According to LDA, Bi₃Se₄ (R3̄m, no. 166) (biaxially strained by -3% in the (0001) plane, cell otherwise fixed) has a D(E) averaged from about 0.2 eV below to about 0.2 eV above E_F of 0.464 states/eV per atom, an energy relative to the unstrained structure of 23.75 meV atom⁻¹ and a direction-averaged in-plane stress σ_ip (positive for tension) of -4.915 GPa.
According to HSE, ScAu₆Zn (P4/mmm, no. 123) has a D(E) averaged from about 0.2 eV below to about 0.2 eV above E_F of 0.301 states/eV per atom.
According to WC, WCo₈ (I4/mmm, no. 139) has a D(E) averaged from about 0.2 eV below to about 0.2 eV above E_F of 1.267 states/eV per atom, a spin polarization P close to the Fermi level of -59.08 % and a highest spin magnetic moment among all atomic sites of 1.342 μB.
At the r²SCAN level, Ba2AgCd4Al3 (P-4m2) (on the lattice of Ba2AgIn4Al3) (remark: doubtful) shows a D(E) averaged from about 0.2 eV below to about 0.2 eV above E_F of 0.565 states/eV per atom.
At the BEEF-vdW level, TaV₂C₂ (R3̄m, no. 166) (biaxially strained by +1.6% in the (112̄0) plane, cell otherwise fixed) shows a D(E) averaged from about 0.2 eV below to about 0.2 eV above E_F of 0.579 states/eV per atom.
According to LDA, SrMg₂Ag (Cmcm, no. 63) (remark: doubtful: the k-mesh, or the interpolation on it, may be too coarse) has a D(E) averaged from about 0.2 eV below to about 0.2 eV above E_F of 0.569 states/eV per atom.
At the GGA-PBEsol level, ordered LaIr₂Ge₀.₅Sn₁.₅ (P4̄m2, no. 115) shows a D(E) averaged from about 0.2 eV below to about 0.2 eV above E_F of 0.583 states/eV per atom.
At the mBEEF level, MgSc₂Co (P4/mmm, no. 123) shows a D(E) averaged from about 0.2 eV below to about 0.2 eV above E_F of 0.351 states/eV per atom, a ⟨v_F⟩ of 4.475 10⁵ m/s, a spin polarization P close to the Fermi level of 79.74 % and a highest spin magnetic moment among all atomic sites of 1.484 μB.
At the GGA-PBEsol level, LaZnAl (P63mc) (+3.38% shear strain between [11-20] and [1-100]) (remark: doubtful: the average over energy may be far from the value at the Fermi level itself, and can even change the other way) shows a D(E) averaged from about 0.2 eV below to about 0.2 eV above E_F of 0.266 states/eV per atom.
At the r²SCAN level, GaSc₂B₂P₄N (Imm2, no. 44) (at the lattice parameters of GaAl₂B₂P₄N) shows a D(E) averaged from about 0.2 eV below to about 0.2 eV above E_F of 0.098 states/eV per atom.
According to AM05, Ti₃C₂N (Immm, no. 71) (external pressure of 3 GPa) has a D(E) averaged from about 0.2 eV below to about 0.2 eV above E_F of 0.262 states/eV per atom.
According to r²SCAN, NbNi₄Al (F4̄3m, no. 216) has a D(E) averaged from about 0.2 eV below to about 0.2 eV above E_F of 0.990 states/eV per atom, a Voigt–Reuss–Hill shear modulus of 89.81 GPa, a modulus of elasticity (Hill average) of 236.5 GPa, a c11 of 309.0 GPa, a c12 of 167.8 GPa and a c44 of 105.5 GPa.
At the GW (G0W0@PBE) level, W2AuAl (I4/mmm) shows a D(E) averaged from about 0.2 eV below to about 0.2 eV above E_F of 0.592 states/eV per atom and a ⟨v_F⟩ of 4.485 10⁵ m/s.
Experimentally, unstrained Fe3Pt (Pm-3m) has an ordered moment of 2.7 μB (for Fe). At the rev-vdW-DF2 level, Fe₃Pt (P2/m, no. 10) (at the lattice parameters of Fe₃Ni) shows a D(E) averaged from about 0.2 eV below to about 0.2 eV above E_F of 1.044 states/eV per atom, a ⟨v_F⟩ of 3.100 10⁵ m/s, a spin polarization P close to the Fermi level of -11.10 % and a highest spin magnetic moment among all atomic sites of 2.416 μB.
According to r²SCAN, WAu₄ (I4/m, no. 87) (+2% uniaxial strain parallel to [100]) (remark: doubtful: the average over energy may be far from the value at the Fermi level itself, and can even change the other way) has a D(E) averaged from about 0.2 eV below to about 0.2 eV above E_F of 0.900 states/eV per atom.
At the WC level, Y₄LuP₅ (I4/m, no. 87) shows a D(E) averaged from about 0.2 eV below to about 0.2 eV above E_F of 0.113 states/eV per atom.